First-principles data

body-centered cubic Li
functional: rVV10
sound velocity, longitudinal: 5.91 km s⁻¹
transverse elastic wave velocity: 2.76 km s⁻¹
characteristic Debye temperature Θ: 300 K
observed: longitudinal speed of sound 6030 m/s (bcc, 293 K), transverse speed of sound 2.3 km/s (polycrystal, 295 K, ultrasonic pulse-echo), Debye temperature 344 K (bcc)